Simulation summary

| Formula | Symmetry | System | Theory | Result | expt. |
|---|---|---|---|---|---|
| In4N3P | P-43m | - | PET-OMAD-S (machine-learned potential) | lowest optical-branch frequency at the BZ center (negative for an imaginary mode) 88.23 cm-1 | - |
| TiNbAl6 | C2/m | - | PET-OMat-S (machine-learned potential) | heat of formation -0.41 eV/atom | - |
| Al3NP2 | P3m1 | at the lattice parameters of Ga3NP2 | DFT (r2SCAN) | lowest optical-branch frequency at the BZ center (negative for an imaginary mode) 102.1 cm-1 | - |
| Na2Cu4S3 | C2/m | biaxially strained by -2.4% in the (010) plane | SevenNet-0 (machine-learned potential) | strain energy 4.330 meV atom⁻¹; mean biaxial stress (tension positive) -1.746 GPa | - |
| B27 titanium monosilicide | - | under uniaxial strain of +1.5% in the [010] direction | DFT (r2SCAN) | lowest optical-branch frequency at the BZ center (negative for an imaginary mode) 174.9 cm-1 | - |
| Lu2Sc2Si3 | P-6m2 | at p = 6 GPa | DFT-PBEsol | unit cell dimension a 4.384 Å; lattice constant c 9.532 Å; volumetric mass density 5.486 g cm⁻³; avg. NN distance rNN 2.557 Å | - |
| Sc5Fe2In4 | Pbam | - | DFT-PBE | total magnetic moment per atom 0.17 μB/atom | - |
| WMoTe4 | - | nanosheet | PET-OMAD-S (machine-learned potential) | heat of formation -0.14 eV/atom | - |
| trizinc diphosphide (Zn3P2) | Ia-3 | - | DFT-PBEsol | calculated band gap Eg 0.22 eV | Zn3P2 (P42/nmc): band gap = 1.51 eV (300 K) |
| FeCo2Pd | P4/mmm | - | PET-OMat-S (machine-learned potential) | lowest optical-branch frequency at the BZ center (negative for an imaginary mode) 119.5 cm-1 | - |
| Ta4WMoC6 | P3m1 | - | DFT-PBEsol | electronic DOS in a window of about ±0.4 eV centered on the Fermi energy 0.386 states/eV per atom | - |
| WC-type niobium(III) nitride | P-6m2 | at p = 12 GPa | DFT-PBEsol | atomic volume 10.3 Å³/atom | NbN (P-6m2) at ambient pressure: volume = 10.44 Å³/atom (diffraction) |
| CsLi3Fe4F12 | Pm | - | PBE+U | total magnetic moment per atom 0.00 μB/atom | - |
| TiMoN2 | P-3m1 | at the lattice parameters of ZrMoN2 | PBEsol+SOC | calculated band gap Eg 0.00 eV | - |
| BiNbSe4 | Cmmm | - | PET-MAD-S 1.6 (machine-learned potential) | lowest optical-branch frequency at the BZ center (negative for an imaginary mode) -117.0 cm-1 | - |
| MoSnN2 | R-3m | at p = 7.5 GPa | DFT (r2SCAN) | unit cell dimension a 2.966 Å; lattice constant c 19.48 Å; volumetric mass density 8.143 g cm⁻³; avg. NN distance rNN 2.230 Å; mean distance d_avg of the 6 nearest atoms from the Mo site 2.077 Å | - |
| Pt2CdCoO4 | P2/m | - | MACE-MPA-0 (machine-learned potential) | bulk elastic modulus 129 GPa | - |
| ZrTe2 | P-3m1 | on the lattice of TiTe2 | PBE+D3(BJ) | resistivity–mean free path product in the basal plane 15.32 10⁻¹⁶ Ω m² | - |
| SnSiGeO6 | P2 | at 4 GPa | DFT (LDA) | d_max from O to its first coordination shell 1.917 Å; relative change in volume ΔV/V0 -5.603 % | - |
| HfMoN2 | P-6m2 | biaxially strained by -1% in the (0001) plane | DFT-PBEsol | atomic volume 10.5 Å³/atom | - |
| CrMn6SbO12 | C2/m | - | PBE+U | heat of formation -1.91 eV/atom | - |
| Ta3Nb3C2N | P3 | - | DFT (r2SCAN) | unit cell dimension a 5.376 Å; lattice constant c 4.939 Å; volumetric mass density 11.54 g cm⁻³; avg. NN distance rNN 2.169 Å | - |
| Sc2GaAlO6 | P-6m2 | - | DFT-PBE | directionally averaged hole effective mass (harmonic mean) 1.125 m_e | - |
| Al3As2Sb | Cm | +3% biaxial strain in (001), no Poisson relaxation | HSE06@PBE | calculated min. direct gap 1.752 eV | - |